{"compound": "spinel Co₂CuS₄", "system": "at 2.5 GPa", "method": "PBEsol", "minimum optical phonon frequency ω_min at the Γ point (imaginary modes negative) [cm⁻¹]": 139.7}
{"compound": "Al₃AsSb₂", "space_group": "P3m1", "method": "PBE", "theoretical density [g/cc]": 3.952, "mean distance to the closest neighbouring atom [Å]": 2.589, "unit cell dimension a [Å]": 4.291, "lattice constant c [Å]": 10.52, "average distance from the Al site to its 4 nearest neighbors [Å]": 2.630}
{"compound": "Al₃Mg", "space_group": "Cmmm", "system": "-3% biaxial strain in the (001) plane", "method": "PBEsol", "minimum optical phonon frequency ω_min at the Γ point (imaginary modes negative) [cm⁻¹]": 137.6}
{"compound": "Ca₃P₂", "space_group": "P-3m1", "system": "-2% uniaxial strain along [11-20]", "method": "PBE0", "calculated bandgap energy [eV]": 2.55}
{"compound": "ZrGeO₄", "space_group": "P-42₁m", "method": "r2SCAN", "calculated bandgap energy [eV]": 3.15}
{"compound": "BePb₂S₂Se", "space_group": "P3m1", "method": "PBEsol", "minimum optical phonon frequency ω_min at the Γ point (imaginary modes negative) [cm⁻¹]": -34.69}
{"compound": "WSSe", "space_group": "Imm2", "method": "PBE+D3(BJ)", "E_form [eV atom⁻¹]": -0.75}
{"compound": "Al₈NiCo₂Fe", "space_group": "P4/mmm", "system": "at 4 GPa", "method": "PBE", "D(E) averaged from about 0.4 eV below to about 0.4 eV above EF [states/eV per atom]": 0.585}
{"compound": "ordered Ga₀.₅Al₀.₅P", "space_group": "P3m1", "system": "-0.8% uniaxial strain along [0001]", "method": "PBE", "remark": "without LO-TO splitting", "ω_max(Γ) [cm⁻¹]": 428}
{"compound": "SnO₂", "system": "2D form, +1% uniaxial strain in its plane, at right angles to a shortest lattice vector", "method": "PBE", "remark": "doubtful", "directionally averaged hole effective mass (harmonic mean) [m₀]": 3.629}
{"compound": "Zn₅CuO₆", "space_group": "P3m1", "system": "+2.25% shear strain between [11-20] and [0001]", "method": "PBEsol", "net spin moment [μB/atom]": 0.03}
{"compound": "ZnMnO₂", "space_group": "Cm", "method": "PBEsol", "volume per atom [Å^3/atom]": 12.1}
{"compound": "MoTi₃Si₄", "space_group": "Pm", "system": "+1% uniaxial strain along [010]", "method": "PBE", "volume per atom [Å^3/atom]": 14.7}
{"compound": "SnZrN2", "space_group": "Ima2", "method": "PET-OMAD-S (machine-learned potential)", "arithmetic mean of the Voigt and Reuss shear moduli [GPa]": 25.60, "E_VRH [GPa]": 69.01, "Voigt-Reuss-Hill Poisson ratio ν_VRH": 0.348, "longitudinal wave speed cL in a polycrystal [km/s]": 4.342, "aggregate shear-wave velocity VS [km/s]": 2.096, "θD from the mean sound velocity [K]": 273.0}
{"compound": "ordered Mg₀.₂₅Zn₀.₇₅S", "space_group": "Pm", "experimental value": "Mg0.25Zn0.75S (alloy, P63mc): band gap = 3.95 eV (film, 300 K, optical transmission)", "method": "vdW-DF-C09", "calculated bandgap energy [eV]": 2.49}
{"compound": "CoLi₂GeO₄", "space_group": "P2/m", "method": "PBE", "volume per atom [Å^3/atom]": 9.2}
{"compound": "TiZrHfO₆", "space_group": "Imm2", "method": "PBEsol", "remark": "doubtful", "electron band mass [m₀]": 1.58}
{"compound": "Pb5C3Ge2", "space_group": "P3m1", "method": "RPBE", "remark": "doubtful: it includes the strain energy of another functional's geometry", "E_form [eV atom⁻¹]": 1.01}
{"compound": "SnGeO4", "space_group": "Cmmm", "method": "PET-OMat-S+D3(BJ) (machine-learned potential)", "arithmetic mean of the Voigt and Reuss shear moduli [GPa]": 94.33, "E_VRH [GPa]": 244.0, "Voigt-Reuss-Hill Poisson ratio ν_VRH": 0.293, "longitudinal wave speed cL in a polycrystal [km/s]": 7.082, "aggregate shear-wave velocity VS [km/s]": 3.829, "θD from the mean sound velocity [K]": 572.4}
{"compound": "zinc-blende BiGa", "system": "-3% biaxial strain in the (110) plane", "method": "PET-MAD-S 1.6 (machine-learned potential)", "ΔE vs. the undeformed cell [meV/atom]": 17.04, "average in-plane stress (tensile positive) [GPa]": -2.986}
{"compound": "cubic TiSrO₃", "experimental value": "a = 3.905 Å, density = 5.13 g/cm³ (synthetic)", "method": "PBEsol", "unit cell dimension a [Å]": 3.893, "theoretical density [g/cc]": 5.165, "mean distance to the closest neighbouring atom [Å]": 2.108}
{"compound": "B2 RuAl", "space_group": "Pm-3m", "experimental value": "Poisson's ratio = 0.28 (polycrystal, experimental column of Table 8)", "method": "PBE", "single-crystal elastic constant C44 [GPa]": 125.9, "Voigt-Reuss-Hill Poisson ratio ν_VRH": 0.279, "longitudinal wave speed cL in a polycrystal [km/s]": 6.655, "aggregate shear-wave velocity VS [km/s]": 3.687, "θD from the mean sound velocity [K]": 513.0}
{"compound": "TiSTe", "system": "sheet, +0.75% uniaxial strain in its plane, at right angles to a shortest lattice vector", "method": "PBEsol", "unit cell dimension a [Å]": 3.408, "unit-cell parameter b [Å]": 6.133, "mean distance to the closest neighbouring atom [Å]": 2.517, "thickness excluding van der Waals radii [Å]": 3.763, "d_min(Ti–first shell) [Å]": 2.403, "largest Ti–ligand distance in the first coordination shell [Å]": 2.412}
{"compound": "MoO₃", "space_group": "Cmcm", "system": "-1.2% uniaxial strain along [001]", "method": "rev-vdW-DF2", "largest Mo–ligand distance in the first coordination shell [Å]": 1.679, "mean lateral strain ε_lat [%]": 0.655}